Calculated properties

compound  space group  case  theory  remark  result  experiment
rhombohedral CaI₂Li₂Te  No. 160  -  r²SCAN+rVV10  -  crystallographic density D_x 3.73 g/cm^3; energy above the lowest-energy combination of other phases 32 meV per atom; atomisation energy per atom 3.33 eV per atom  -
cubic BaF₆Mg₂  No. 225  -  r²SCAN+rVV10  -  magnetic moment 0.00 μB/atom  -
Ca2VN3  C2/c  temperature: 300, grain: 20  DFT (r2SCAN)  -  maximum directional lattice thermal conductivity at 300 K from the Boltzmann transport equation with r2SCAN 3.64 W/m-K; Tr(κ_L)/3 of the isotopically pure material at 300 K (BTE, r2SCAN functional) 3.49 W/m-K; four-phonon (4ph) share of scattering among the phonons responsible for heat transport at 300 K from the Peierls–Boltzmann equation in r2SCAN 6 %; phonon MFP at 50% of cumulative κ_L at 300 K from the Boltzmann transport equation with r2SCAN 14.8 nm  -
orthorhombic LuS₂Se  No. 63  -  vdW-DF3-opt2  -  crystallographic density D_x 6.66 g/cm^3; energy above the lowest-energy combination of other phases 41 meV per atom; DOS(E_F) 0.16 per eV per atom  -
trigonal Lu₂O₂S  No. 164  temperature: 300  DFT (r2SCAN)  -  four-phonon (4ph) share of scattering among the phonons responsible for heat transport at 300 K from the Peierls–Boltzmann equation in r2SCAN 5 %; phonon MFP at 50% of cumulative κ_L at 300 K from the Boltzmann transport equation with r2SCAN 54.0 nm  -
tetragonal In₂LiMg  No. 139  -  DFT (r2SCAN)  -  solar-weighted absorptance of a planar surface 20 %; −ε′/ε″ (250 nm) 2.47; optical reflectivity at a wavelength of 250 nm 77 %; visible light transmittance of a film 10 nm thick 29 %; difference in %R between polarizations (λ = 250 nm) 4 points; ω_p,mid/ω_p,max (principal values) 1  -
orthorhombic AgNa₂P  No. 63  -  DFT (r2SCAN)  -  mean atomic volume 21.5 Å³ per atom  -
trigonal Cd₃Cl₄S  No. 156  -  PBE+D3  -  magnetic moment 0.00 μB/atom  -
orthorhombic Cu₂Rb₂Se₄Ti  No. 21  -  r²SCAN+rVV10  -  mean atomic volume 25.1 Å³ per atom  -
orthorhombic AuKO₂  No. 47  -  r²SCAN+rVV10  -  magnetic moment 0.00 μB/atom  -
orthorhombic CdHgMg  No. 62  -  r²SCAN, for the best-conducting or the mean polarisation  -  energy of the lowest-lying plasmon mode for the most conducting or the mean polarization 8.40 eV  -
cubic La₂Sb₃Yb₂  No. 199  -  a learned potential, quasi-harmonic to first order, on a structure that the potential relaxed and DFT didn't  -  direction-averaged linear CTE at 300 K (MLIP) 13.8 ×10⁻⁶ K⁻¹; average linear CTE (300–1000 K, MLIP) 14.0 ×10⁻⁶ K⁻¹; MLIP-predicted mode-averaged Gruneisen parameter at T = 300 K 1.58; MLIP-predicted isochoric thermal pressure coefficient at 300 K 2.07 MPa/K; lattice thermal expansion coefficient (1/a)(da/dT) at 300 K with an ML potential 13.8 ×10⁻⁶ K⁻¹; α_b (300 K, MLIP) 13.8 ×10⁻⁶ K⁻¹  -
TiCoAs2  P-3m1  -  DFT (r2SCAN)  -  mean atomic volume 15.6 Å³ per atom  -
full-Heusler BiPd₂Y  -  -  DFT (PBE)  -  magnetic moment 0.00 μB/atom  -
orthorhombic CaO₃Sn  No. 62  temperature: 300  DFT (r2SCAN)  -  maximum directional lattice thermal conductivity at 300 K from the Boltzmann transport equation with r2SCAN 7.41 W/m-K; Tr(κ_L)/3 of the isotopically pure material at 300 K (BTE, r2SCAN functional) 7.17 W/m-K; four-phonon (4ph) share of scattering among the phonons responsible for heat transport at 300 K from the Peierls–Boltzmann equation in r2SCAN 12 %; phonon MFP at 50% of cumulative κ_L at 300 K from the Boltzmann transport equation with r2SCAN 40.7 nm  -
rhombohedral Cd₄NaP₃  No. 166  -  rev-vdW-DF2  -  mean atomic volume 22.7 Å³ per atom  -
Al4ZrN5  R3m  -  DFT (r2SCAN)  -  formation energy from the elements -1.60 eV per atom  -
tetragonal AgKTe  No. 129  -  DD-r²SCANH with spin-orbit coupling  -  E_g^dir − E_g (DD-r2SCANH) 0.00 eV  -
LaTh2  I4/mmm  -  anisotropic Eliashberg theory in r²SCAN  -  anisotropic Eliashberg T_c (r2SCAN) 9.8 K  -
cubic Cl₃CsHg  No. 221  -  r²SCAN+rVV10  -  mean atomic volume 29.5 Å³ per atom  volume = 32.20 Å³/atom (diffraction)
hexagonal B₄DyZr  No. 191  -  DFT (r2SCAN)  4f moments left out  magnetic moment 0.00 μB/atom  -
half-Heusler BiRhZr  -  -  r²SCAN+D4  -  formation energy from the elements -0.83 eV per atom  -
cubic La₃Th  No. 221  -  DFT (PBEsol)  -  crystallographic density D_x 8.33 g/cm^3; DOS(E_F) 1.94 per eV per atom  -
cubic AcSb  No. 225  -  r²SCAN+rVV10  -  magnetic moment 0.00 μB/atom  -
triclinic Al₇Mg₅N₁₈ScSi₅  No. 1  -  DFT (r2SCAN)  -  crystallographic density D_x 3.23 g/cm^3; energy above the lowest-energy combination of other phases 25 meV per atom  -
monoclinic La₂PbS₄  No. 9  -  r²SCAN+rVV10  -  static k value 41.7  -
trigonal CaCdMnP₂  No. 156  -  DFT (r2SCAN)  -  crystallographic density D_x 4.23 g/cm^3; atomisation energy per atom 3.45 eV per atom  -
tetragonal AlCuTe₂  No. 122  -  r²SCAN+rVV10  -  computed band-gap energy 1.69 eV  band gap = 2.06 eV (chalcopyrite, 300 K)
TaO2I  Cmcm  temperature: 300  Boltzmann equation in PET-MAD, on a structure that the potential relaxed and DFT didn't  -  mean LTC at 300 K (phonon Boltzmann equation, machine-learned force field) 12.55 W/m-K; BTE-calculated κ_latt in the direction of easiest heat flow at 300 K (ML interatomic potential) 19.66 W/m-K; lattice thermal conductivity along the least conductive direction at 300 K (BTE, machine-learned potential) 1.53 W/m-K; MLIP-based Boltzmann-transport lattice thermal conductivity anisotropy (highest/lowest direction) at 300 K 12.89; isotropic average of κ_l at 300 K in the absence of isotopic disorder (MLFF-based Boltzmann transport calculation) 12.56 W/m-K; average fractional linewidth Γ/ω at T = 300 K from the phonon BTE with an ML potential 1.6 %  -
trigonal MoNiP₈  No. 163  -  DFT (r2SCAN)  -  crystallographic density D_x 4.53 g/cm^3; energy above the lowest-energy combination of other phases 17 meV per atom; atomisation energy per atom 4.05 eV per atom; DOS(E_F) 0.14 per eV per atom  -
tetragonal AlCr₂Si₅Tc  No. 107  -  DFT (r2SCAN)  -  crystallographic density D_x 5.58 g/cm^3; energy above the lowest-energy combination of other phases 23 meV per atom; atomisation energy per atom 4.84 eV per atom  -
K5Li5Sb2  P-3m1  -  phonons alone in r²SCAN, at 300 K  -  electron MFP at 300 K from r²SCAN 32.0 nm  -